When calcium fluorotitanate (CaTiF₆) in Fm3̄m, No. 225 is calculated with TPSSh, the calculated Eg^dir is 6.188 eV.
We ran r2SCAN on LaInAl2N4 in I-4 (remark: without LO-TO splitting) and found that its highest optical phonon frequency at Γ is 696 cm^-1.
When GaN in Cmc21 is calculated with r2SCAN, the bulk elastic modulus is 196 GPa. In experiments on GaN (wurtzite, P63mc), the bulk modulus is 203 GPa.
When Ti₄PAsBiSb in P2/m, No. 10 (-3% equibiaxial strain in (001)) is calculated with PBEsol, the lowest Γ-point phonon frequency excluding acoustic modes (imaginary reported as negative) is 61.85 cm^-1.
When PdCd in Pm-3m (on the lattice of PdIn) is calculated with AM05 (remark: doubtful), the average Fermi velocity is 7.841 10⁵ m/s.
When delafossite silver aluminium oxide in R3̄m, No. 166 (at a pressure of 12 GPa) is calculated with PBEsol, the GH is 62.45 GPa, the E_VRH is 171.4 GPa, the elastic tensor component C11 is 380.1 GPa, the elastic tensor component C12 is 120.1 GPa and the elastic tensor component C13 is 108.3 GPa.
When NaBr in P42/mnm is calculated with r2SCAN, the ε(0) is 3.7. When NaBr (Fm-3m) is measured, the static permittivity is 6.4.
When Cd6Se3STe2 in C2 is calculated with PBEsol, the electron band mass is 0.05 m_0.
We ran r2SCAN on CaZn₃Ga in I4mm, No. 107 and found that its ρ_calc is 5.446 g/cm3, its mean NN distance is 2.642 angstrom, its unit cell dimension a is 4.184 angstrom, its c is 10.66 angstrom and its mean Ca-site bond distance (CN = 16) is 3.297 angstrom.
We ran HSE06 on BaNi₃Ga₂ in P6/mmm, No. 191 (remark: without LO-TO splitting) and found that its highest optical phonon frequency at Γ is 254 cm^-1.
We ran rSCAN on Ti₂Pt₂GeSn in R3m, No. 160 and found that its hole effective mass (harmonic mean over directions) is 0.706 m_0.
We ran PBEsol on BaSrHf2O6 in Imm2 and found that its cell volume per atom is 13.9 Å^3/atom.
We ran SevenNet-l3i5 (machine-learned potential) on Sn₃PbCl₈ in Cm, No. 8 and found that its heat of formation is -1.08 eV atom⁻¹.
When K₃ClBr₂ in P3̄m1, No. 164 (at a pressure of 1.5 GPa) is calculated with r2SCAN, the ε(0) is 4.3.
When CuZn₂Ge in Pmm2, No. 25 is calculated with PET-OMAD-S (machine-learned potential) (remark: doubtful: it relaxed to a cell whose proportions differ from the given one's by over 8%; without LO-TO splitting), the highest optical phonon frequency at Γ is 217 cm^-1.
When KNaIn₂I₂Br₂ in P2/m, No. 10 is calculated with TASK, the electron band mass is 0.81 m_0.
When cooperite (platinous sulfide) is calculated with PET-OMAD-S (machine-learned potential) (remark: without LO-TO splitting), the highest optical phonon frequency at Γ is 460 cm^-1.
We ran r2SCAN+D4 on Sr₂SeS₂ in C2/m, No. 12 and found that its heat of formation is -1.89 eV atom⁻¹.
We ran r2SCAN on In2Al3N5 in R3m (at 5 GPa) and found that its calculated energy gap is 1.44 eV.
When Mg₂LaTaO₆ in R3̄, No. 148 is calculated with r2SCAN, the ρ_calc is 5.998 g/cm3, the mean NN distance is 2.044 angstrom, the unit cell dimension a is 5.578 angstrom, the c is 14.32 angstrom and the mean Mg-site bond distance (CN = 6) is 2.165 angstrom.
When YSH in P6₃/mmc, No. 194 (-2% equibiaxial strain in (112̄0)) is calculated with PET-OMat-S (machine-learned potential), the lowest Γ-point phonon frequency excluding acoustic modes (imaginary reported as negative) is 128.3 cm^-1.
When CaRuNiGa₂ in I4̄m2, No. 119 is calculated with PBEsol, the elastic tensor component C33 is 141.4 GPa, the elastic tensor component C44 is 37.82 GPa, the direction-averaged Drude plasma frequency is 2.680 eV, the bare in-plane plasma frequency ωp,ab is 3.198 eV, the orientationally averaged ρλ figure of merit is 30.20 10⁻¹⁶ Ω m² and the product of resistivity and electron mean free path in the ab plane is 21.72 10⁻¹⁶ Ω m².
We ran r2SCAN+SOC on CuTe₂S in Cm, No. 8 (in the AgTe₂S lattice) and found that its calculated energy gap is 0.00 eV.
We ran LDA on Ba₂AgAs in R3̄m, No. 166 and found that its bulk elastic modulus is 27 GPa.